Computed values

Crystal  Space group  System  Theory  Remark  Result  expt.
beta-Mg₃As₂  P3̄m1  -  r2SCAN+rVV10  -  mass density 3.52 g cm⁻³; formation energy ΔEcp relative to the most competing phases 20 meV atom⁻¹; cohesive energy 3.07 eV/atom  Mg3As2 (phase not stated): density = 3.15 g/cm³ (298 K)
Ti2Cu3Al  P63/mmc  (10-11) surface  DFT-r2SCAN  -  surface energy σ 2.0 J m-2  -
ZrMnPbO₅  P3m1  -  r2SCAN+U+rVV10  -  E_f -2.4 eV/atom  -
RuWHf  I4/mmm  -  DFT-r2SCAN  -  net magnetic moment μ 0.0 μB/atom  -
NbCaO₃F  Pna2₁  -  DFT-HSE06  -  V/N 13 Å³/atom  -
Cu₆Mn₅Ti₁₃O₄  Cm  -  DFT-r2SCAN  -  E_f -0.9 eV/atom  -
β-NaFeO2-type CdGeN₂  -  -  r2SCAN+rVV10  -  V/N 13 Å³/atom  -
Mn₂W  P6₃/mmc  -  DFT-r2SCAN  -  B0 157 GPa  -
Al₃Ni₄Mn₂  I4/mmm  (1 0 7) slab  DFT-r2SCAN  -  WF 4.4 eV  -
Mg₃GeO₅  P4/nmm  -  DFT-r2SCAN  -  mass density 3.76 g cm⁻³; formation energy ΔEcp relative to the most competing phases 102 meV atom⁻¹; cohesive energy 5.14 eV/atom  -
CuBa₂O₃  Immm  -  r2SCAN+U  -  E_f -2.2 eV/atom  -
BaMgVF6  Cccm  -  r2SCAN+U  -  computed band-gap energy 3.2 eV  -
BeB₂C₂  Pmmn  -  DFT-HSE06  -  computed min. direct gap 1.68 eV  -
Co₃CaB₂  P6/mmm  -  DFT-r2SCAN  -  V/N 11 Å³/atom  -
WO₂  Pnma  (1 0 1) slab  DFT-r2SCAN  -  WF 6.0 eV  WO2 (P21/c): work function = 4.95 eV
GdIn3O6  Pcca  -  DFT-r2SCAN  -  computed band-gap energy 2.0 eV  -
NbHfSe₄  P6₃/mmc  -  r2SCAN+rVV10  -  E_f -1.2 eV/atom  -
B-site ordered inverse spinel Fe₂NiO₄  P4₁22  -  r2SCANh  -  net magnetic moment μ 0.3 μB/atom  Fe2NiO4 (inverse spinel, Fd-3m): saturation moment per atom = 0.329 μB (0 K)
Mn₄LuSi₃N  Cmcm  -  DFT-r2SCAN  -  maximum on-site magnetic moment 2.64 μ_B; μ_0M_s 1.04 T  -
CsCl-type BaTe  -  -  r2SCAN+rVV10  -  E_f -2.0 eV/atom  BaTe (Fm-3m): formation enthalpy = -269.6 kJ/mol
NiF₂  Pbcn  -  DFT-HSE06  -  computed band-gap energy 6.1 eV  NiF2 (P42/mnm): band gap = 9.0 eV
Ir₂SnO₇  P2₁/c  -  r2SCAN+rVV10  -  mass density 9.25 g cm⁻³; formation energy ΔEcp relative to the most competing phases 139 meV atom⁻¹; cohesive energy 4.91 eV/atom  -
NbAgS₂  P6₃/mmc  -  r2SCAN+rVV10  -  net magnetic moment μ 0.0 μB/atom  -
Ag2InAlO4  P3  -  DFT-r2SCAN  -  E_f -1.7 eV/atom  -
PtNiY  P6₃/mmc  -  DFT-r2SCAN  the magnetic order is undecided  maximum on-site magnetic moment 0.53 μ_B; μ_0M_s 0.00 T; spin polarization ratio at the Fermi energy (absolute value) 0.00 %; min(E_non-FM) − EFM -4 meV per magnetic atom  -
RhCa₂Si  Amm2  -  DFT-r2SCAN  -  mass density 3.63 g cm⁻³; formation energy ΔEcp relative to the most competing phases 78 meV atom⁻¹; cohesive energy 4.20 eV/atom; density of states at the Fermi level 0.47 per eV per atom  -
Na3Mn2P3  P21  -  DFT-r2SCAN  -  min(E_non-FM) − EFM -545 meV per magnetic atom  -
TlCd5O(OH)6F5  Pm  -  an optimally tuned hybrid (PBE-based, with a spin-orbit correction)  -  computed direct–fundamental bandgap difference (optimally tuned hybrid functional) 0.00 eV  -
FeCuO₂  Pnma  -  DFT-HSE06  -  V/N 13 Å³/atom  FeCuO2 (R-3m): volume = 11.41 Å³/atom (diffraction)
PaCmFe₄  P3̄m1  -  DFT-r2SCAN  -  shear modulus μ 30 GPa; tensile modulus 83 GPa  -
FeMoO4  I41md  -  DFT-HSE06  -  computed band-gap energy 1.6 eV  -
NbGaCoO₆  Pnc2  -  r2SCAN+U  -  E_f -2.0 eV/atom  -